How well do first-principles methods describe LaNiIn4 (Cmcm)?

Volume: measured: 22.78 Å³/atom (diffraction) | calculated: r2SCAN 22.98 Å³/atom; PBE 23.48 Å³/atom; r2SCAN+rVV10 22.61 Å³/atom